Computed values

Within DFT (LDA), tetragonal Li<sub>2</sub>BaSnO<sub>4</sub> in I-42m is found to have a computed band gap of 2.64 eV.
Within DFT (r2SCAN), cubic GaB<sub>3</sub>N<sub>4</sub> in P-43m is found to have a volume of 7.2 Å³ per atom.
Within SevenNet-l3i5 (machine-learned potential), orthorhombic Cs<sub>2</sub>Ni<sub>4</sub>Se<sub>3</sub>S in Amm2 (remark: doubtful: it relaxed to a cell whose proportions differ from the given one's by over 8%) is found to have a volume of 23.5 Å³ per atom.
Within B3PW91, KMgSbCl6 in P312 is found to have a computed band gap of 4.69 eV.
Within revTPSS, cubic Ca<sub>2</sub>PdPt in Fm-3m (remark: doubtful) is found to have a mean Fermi velocity of 5.495 10⁵ m/s.
trigonal Pb<sub>3</sub>Ge<sub>2</sub>Sn in P3m1 was studied in DFT-PBEsol (remark: without LO-TO splitting), where its highest zone-center phonon equals 229 cm⁻¹.
tetragonal GeB<sub>2</sub>Se<sub>4</sub> in I422 was studied in PET-OMat-S (machine-learned potential), where its volume equals 20.3 Å³ per atom.
orthorhombic La<sub>3</sub>SbBi<sub>2</sub> in Immm was studied in DFT-PBEsol, where its density of states within about 0.4 eV of the Fermi level equals 0.210 states/eV per atom and its highest zone-centre vibration of the computed cell equals 138.3 cm⁻¹.
Within r2SCAN+SOC, tetragonal Hf<sub>5</sub>AlN<sub>4</sub> in I4/m (at 6 GPa) is found to have a volume of 12.8 Å³ per atom.
Cd5SSe3Te in R3m was studied in N12, where its computed band gap equals 0.00 eV.
tetragonal Cs<sub>2</sub>K<sub>2</sub>Mg<sub>4</sub>SbP<sub>3</sub> in I4mm was studied in DFT-PBEsol, where its computed smallest direct gap equals 1.318 eV.
Experiment gives unstrained TiO2 (P42/mnm) an electronic permittivity of 6.34 (average over crystal directions). Experiment gives unstrained TiO2 (rutile, P42/mnm) a refractive index of 2.616 (at 589 nm, lower of two principal indices). rutile (titanium dioxide) (+5.4% shear strain between [110] and [001]) was studied in r2SCAN+D3(BJ)-ATM, where its lowest optical phonon at the zone centre (negative if imaginary) equals -83.68 cm⁻¹, its mean electronic relative permittivity equals 7.018 and its long-wavelength refractive index (mean over directions) equals 2.649.
PdZnAs in F-43m was studied in DFT (r2SCAN), where its density of states within about 0.4 eV of the Fermi level equals 0.339 states/eV per atom and its highest zone-centre vibration of the computed cell equals 194.1 cm⁻¹.
tetragonal CsRbSr<sub>2</sub>P<sub>2</sub> in P4mm (on the lattice of CsRbSr2As2) was studied in hybrid DFT (HSE06), where its mean distance to the nearest neighbour equals 3.252 Å and its mean distance from the P site to its 5 nearest neighbours equals 3.190 Å.
Within DFT-PBEsol, SrCaGa in P4/nmm is found to have a volume of 32.6 Å³ per atom.
Within DFT (r2SCAN), CdHg2Zn3Te6 in P3m1 is found to have a hole mass (harmonic mean over directions) of 0.139 m_e.
monoclinic Rb<sub>2</sub>SrSnPbSe<sub>4</sub> in Cm was studied in DFT-PBEsol, where its transverse speed of sound in a polycrystal equals 1.399 km/s and its elastic Debye temperature equals 145.0 K.
Within DFT (r2SCAN), monoclinic MgPb<sub>2</sub>Sn<sub>3</sub>Te<sub>6</sub> in C2/m is found to have a hole mass (harmonic mean over directions) of 0.161 m_e.
Within hybrid DFT (HSE06), Ba2Y2Ag2SeS5 in Cm is found to have a computed smallest direct gap of 2.022 eV.
Within DFT (r2SCAN), tetragonal Mo<sub>2</sub>Ru<sub>3</sub> in I4/mmm is found to have a formation energy of 0.23 eV per atom.
Within DFT (r2SCAN), trigonal Ba<sub>2</sub>SH<sub>2</sub> in P-3m1 (at 1.5 GPa) is found to have a lowest optical phonon at the zone centre (negative if imaginary) of 74.85 cm⁻¹, a mean electronic relative permittivity of 3.949, a long-wavelength refractive index (mean over directions) of 1.987 and a birefringence (extraordinary less ordinary index) of 0.007.
Within r2SCANh, TiSi2O6 in P-31m is found to have a computed smallest direct gap of 3.752 eV.
delta-tungsten mononitride in P-6m2 (+5.4% shear strain between [1-100] and [11-20]) was studied in DFT-PBEsol, where its lowest optical phonon at the zone centre (negative if imaginary) equals 439.6 cm⁻¹.
Within r2SCAN+D4, rhombohedral Hg<sub>2</sub>Cd<sub>3</sub>S<sub>5</sub> in R3m is found to have a volume of 25.4 Å³ per atom.
In the lab, LaSi (Pnma) shows a formation enthalpy of -0.65 eV/atom (298 K). FeB-type LaSi in Pnma was studied in r2SCAN+rVV10, where its formation energy equals -0.81 eV per atom.
In experiments on CdSe (P63mc), the volume is 28.05 Å³/atom (diffraction). Within DFT (LDA), orthorhombic cadmium selenide in Cmc2<sub>1</sub> is found to have a volume of 27.1 Å³ per atom.
Within hybrid DFT (HSE06), hexagonal RbZnSb in P-6m2 (on the lattice of KZnSb) is found to have a computed band gap of 1.19 eV.
cubic Mg<sub>7</sub>In in Fm-3m was studied in DFT-PBEsol, where its phonon-limited resistivity at 300 K equals 5.4 μΩ cm.
orthorhombic TiWN<sub>2</sub> in Pmmn was studied in r2SCAN+rVV10 (remark: doubtful: it includes the strain energy of another functional's geometry), where its formation energy equals -1.21 eV per atom.
Within hybrid DFT (HSE06), tetragonal CsNaCdSe<sub>2</sub> in I-4m2 (on the lattice of CsNaCdS2) is found to have a computed band gap of 2.38 eV.
cubic CdZrCu<sub>4</sub> in F-43m was studied in DFT-PBEsol, where its density of states within about 0.2 eV of the Fermi level equals 0.221 states/eV per atom, its shear modulus (Hill average) equals 70.19 GPa, its Young's modulus (Hill average) equals 181.7 GPa, its elastic constant C11 equals 221.6 GPa, its elastic constant C12 equals 110.1 GPa and its elastic constant C44 equals 81.88 GPa.
tetragonal Ta<sub>3</sub>NbCr<sub>2</sub> in P4/mmm was studied in DFT-PBEsol, where its bulk modulus equals 217 GPa.